Computed values

HfO2 (space group Pca21)
functional: HSE
computed band-gap energy: 6.01 eV
experimental value: HfO2 (phase not stated): band gap = 5.8 eV

ordered Si₀.₅Ge₀.₅ (space group P6₃/mmc, #194)
functional: GFN1-xTB (tight binding)
bulk modulus: 104 GPa

EuSmCuS₃ (space group Pnma, #62)
functional: PBE+U
E_f: -1.92 eV/atom

KF (space group Fm-3m), +3.6% biaxial strain in the (111) plane
functional: MACE-MPA-0 (machine-learned potential)
mean atomic volume: 20.7 Å³/atom
experimental value: unstrained KF (Fm-3m): volume = 19.11 Å³/atom (diffraction)